DFT results

[PET-MAD-S 1.6 (machine-learned potential)] Sn6SSe2Te3 (C2/m): shear modulus (VRH average) = 22.86 GPa, Young's modulus (Voigt–Reuss–Hill average) = 58.32 GPa, VRH Poisson's ratio = 0.276, longitudinal sound speed in the polycrystalline material = 3.493 km s⁻¹, S-wave velocity of the polycrystalline material = 1.944 km s⁻¹, Debye characteristic temperature from elastic data = 208.8 K
[evGW@r2SCAN] In3Al3As4P2 (Cm), at 0.5 GPa: computed band gap Eg = 1.91 eV
[HSE06] Pb2HfO4 (I4/mmm), at 12 GPa: volume = 14.3 Å³/atom
[MS-PBEl] In3Sb2As (I4/mmm), +1.6% uniaxial strain along [110]: density of states N(E) averaged over approximately EF ± 0.2 eV = 0.568 states/eV per atom
[PBEsol] FeNi5 (Cmmm), uniaxial strain ε = +1.5% along [001]: net magnetization = 0.96 μB/atom
[PBEsol] MgLa2Co2 (Cmmm): lattice constant a = 3.927 Å, b-axis length = 14.39 Å, c lattice constant = 4.038 Å, density = 6.114 g/cm³, mean nearest-neighbor separation = 2.681 Å, d_min(Mg–first shell) = 3.057 Å
[r2SCAN] Zr4SnC2Sb (P-6m2): formation enthalpy = -0.92 eV per atom
[HSE03] Al7InN8 (P-3m1): computed band gap Eg = 4.93 eV
[PBEsol+DMFT] V2Al (I4/mmm): highest long-lived on-site d-electron moment in the paramagnetic (PM) phase = 0.272 μB, largest instantaneous d-electron local moment = 1.901 μB, mass enhancement factor = 1.340
[HSE06] W2CoAg (Pmm2), at 8 GPa: density of states N(E) averaged over approximately EF ± 0.2 eV = 0.483 states/eV per atom, mean Fermi velocity ⟨vF⟩ = 5.576 10⁵ m/s
[HSE06] HfPdFeGa (I-4m2): net magnetization = 0.00 μB/atom
[r2SCAN] PbMg2Se2Te (P3m1): volume = 25.2 Å³/atom
[PBEsol+SOC] Pt5CuP (P4/mmm): computed band gap Eg = 0.00 eV
[AM05] Mo (Im-3m), +2.4% uniaxial strain along [001]: density of states N(E) averaged over approximately EF ± 0.2 eV = 0.625 states/eV per atom, mean Fermi velocity ⟨vF⟩ = 7.915 10⁵ m/s, uniaxial stress (+ tensile, − compressive) = 9.667 GPa
[MACE-MPA-0 (machine-learned potential)] Nb2CrAg (P4/mmm) (remark: without LO-TO splitting): highest-frequency Γ mode without LO–TO splitting = 170 cm-1
[PBEsol] dicobalt silicide (Fm-3m): VRH Poisson's ratio = 0.399, longitudinal sound speed in the polycrystalline material = 6.207 km s⁻¹, S-wave velocity of the polycrystalline material = 2.546 km s⁻¹, Debye characteristic temperature from elastic data = 376.9 K
[HSE06] EuAgAl3 (I4mm): density of states N(E) averaged over approximately EF ± 0.2 eV = 0.354 states/eV per atom, spin polarization ratio near the Fermi energy = 6.17 %, shear modulus (VRH average) = 37.70 GPa, Young's modulus (Voigt–Reuss–Hill average) = 94.35 GPa, second-order elastic constant C11 = 118.2 GPa, second-order elastic constant C12 = 18.55 GPa
[PBEsol+U] cubic perovskite BaMoO3: volume = 12.9 Å³/atom
[TASK] Al2BAs3 (Imm2): computed lowest direct band-gap energy E_dir = 1.795 eV
[mBJ] NiWO4 (P2/c): maximum site-projected spin moment = 1.797 μB; vs measured: ordered moment 2.25 μB (single crystal, for Ni, single-crystal neutron diffraction)
[PBEsol] CrSn3 (I4/mmm): volume = 22.9 Å³/atom
[MACE-MPA-0 (machine-learned potential)] YSc4AlN6 (P3m1): formation enthalpy = -1.73 eV per atom
[PBEsol] Cd2MgWO6 (P21/c): directionally averaged hole effective mass (harmonic mean) = 3.897 mₑ, median of the energy distribution of optical transitions = 5.107 eV
[PET-OMat-S (machine-learned potential)] PbSnTe2 (P4/mmm): shear modulus (VRH average) = 19.14 GPa, Young's modulus (Voigt–Reuss–Hill average) = 49.09 GPa, second-order elastic constant C11 = 62.28 GPa, second-order elastic constant C12 = 42.31 GPa, second-order elastic constant C13 = 7.64 GPa, second-order elastic constant C33 = 98.30 GPa